PBEsol predicts that Hf4CN3 (Cmmm) (+0.75% uniaxial strain along [010]) has a calculated bandgap of 0.00 eV.
vdW-DF2 predicts that VKS2 (R3m, #160) (on the lattice of KVSe2) has a calculated bandgap of 0.00 eV.
B3LYP gives Pb2HfTiS6 (Pmm2) a calculated min. direct gap of 2.280 eV.
LDA+SOC gives matlockite-type PbFBr a calculated min. direct gap of 2.159 eV.
r2SCAN gives Ga3Zr (Pm-3m, #221) (remark: doubtful) a density of states within about 0.2 eV of the Fermi energy of 0.451 states/eV per atom and a mean Fermi speed of 7.478 10⁵ m/s.
CHGNet 0.3.0 (machine-learned potential) gives TaMn2 (P63/mmc) (+1.6% biaxial strain in the (0001) plane) an E_strained − E_unstrained of 3.048 meV/atom and a mean biaxial stress (tension positive) of 2.226 GPa.
r2SCAN predicts that B2 AlRu (Pm-3m, #221) (+2.4% biaxial strain in the (001) plane) has a volume per atom of 13.7 Å³/atom. When unstrained AlRu (Pm-3m) is measured, the volume is 13.39 Å³/atom (diffraction).
PBEsol gives PbGeSi4 (Imm2, #44) a ρ_calc of 4.683 g/cm3, a ⟨d_NN⟩ of 2.433 Å, a lattice parameter along the a axis of 4.021 Å, a b-axis lattice constant of 4.026 Å, a c-axis lattice parameter of 17.18 Å and an average distance from the Pb site to its 4 nearest neighbors of 2.605 Å.
PBE gives AlGa2ScN4 (Pm, #6) an average electron effective mass of 0.26 m₀.
LAK gives AlYO3 (I4/mcm, #140) an average electron effective mass of 0.64 m₀.
r2SCAN predicts that Ga2PSb (Cm) has a density of states within about 0.2 eV of the Fermi energy of 0.318 states/eV per atom.
LDA predicts that PbAgPtMn (F-43m, #216) has a formation energy from the elements of 0.24 eV per atom.
PBEsol gives AlInN2 (P3m1, #156) (+4.5% biaxial strain in the (0001) plane) an E_strained − E_unstrained of 43.98 meV/atom and a mean biaxial stress (tension positive) of 11.34 GPa.
PET-OMat-S (machine-learned potential) predicts that RuBi2ScO6 (R3, #146) has a modulus of rigidity (Hill average) of 44.43 GPa, a Young's modulus (Voigt–Reuss–Hill average) of 117.9 GPa, a single-crystal elastic constant C11 of 201.1 GPa, a single-crystal elastic constant C12 of 122.7 GPa, a single-crystal elastic constant C13 of 80.69 GPa and a single-crystal elastic constant C33 of 118.2 GPa.
SevenNet-l3i5 (machine-learned potential) predicts that ZnAg2Sn (Fm-3m) has a formation energy from the elements of 0.06 eV per atom.
AM05 gives FeScTe3 (Pm-3m, #221) (remark: doubtful) a magnetic moment per atom of 0.52 μB/atom.
PBEsol gives Tl3ClBr2 (P-6m2, #187) a volume per atom of 33.6 Å³/atom.
PBEsol gives TiHfPb2O6 (P4/mmm, #123) a lattice parameter along the a axis of 4.035 Å, a c-axis lattice parameter of 7.985 Å, a ρ_calc of 9.410 g/cm3, a ⟨d_NN⟩ of 2.137 Å, a shortest O–X distance (X in the first shell) of 1.912 Å and a longest O bond length in the first coordination shell of 2.080 Å.
LDA gives La2RuAlO6 (P4/mmm) a volume per atom of 11.1 Å³/atom.
HSE06 predicts that Pb5SSeTe3 (I4mm, #107) (-1.6% uniaxial strain along [001]) has a calculated bandgap of 0.86 eV.
optB88-vdW gives CdI2-type PtSe2 (+2.4% biaxial strain in the (0001) plane, other dimensions held) (remark: doubtful: it relaxed to a cell whose proportions differ from the given one's by over 8%; without LO-TO splitting) an ω_max(Γ) of 209 1/cm.
SCAN predicts that TiTaNbN3 (C2/m) (remark: doubtful: it includes the strain energy of another functional's geometry) has a formation energy from the elements of -1.33 eV per atom.
MACE-MPA-0 (machine-learned potential) predicts that BiNbLi2O6 (R3, #146) has a compression modulus of 75 GPa.
revPBE predicts that β-Ga2O3 (C2/m, #12) has a calculated min. direct gap of 2.502 eV. As measured, Ga2O3 (C2/m) has a smallest direct gap of 4.9 eV (β, ARPES).
MACE-MPA-0 (machine-learned potential) predicts that TiNb3O8 (Cmmm, #65) has a frequency of the lowest Γ-point optical mode (negative values denote imaginary frequencies) of 66.63 1/cm.
rev-vdW-DF2 gives Sn3Se4Te2 (P-3m1, #164) a density of states within about 0.2 eV of the Fermi energy of 0.277 states/eV per atom.
PBE0@PBE gives rock-salt PbTe (Fm-3m, #225) (-1.5% biaxial strain in the (110) plane, other dimensions held) a calculated bandgap of 1.50 eV. Measurements on unstrained PbTe (rock-salt, Fm-3m) find a band gap of 0.3 eV.
SevenNet-l3i5 (machine-learned potential) predicts that WZn6O8 (Fm-3m, #225) has a volume per atom of 11.1 Å³/atom.
PBE gives Cu4O3 (I41/amd) (-3% biaxial strain in the (001) plane) a magnetic moment per atom of 0.14 μB/atom.
LDA predicts that Mo2SeTe3 (P3m1, #156) has an average electron effective mass of 0.52 m₀.
PET-MAD-S 1.6+D3(BJ) (machine-learned potential) gives TiZrO4 (Cmmm, #65) (+1.5% uniaxial strain along [001]) a volume per atom of 11.6 Å³/atom.
PBE gives CrP (Fm-3m, #225) a magnetic moment per atom of 1.38 μB/atom.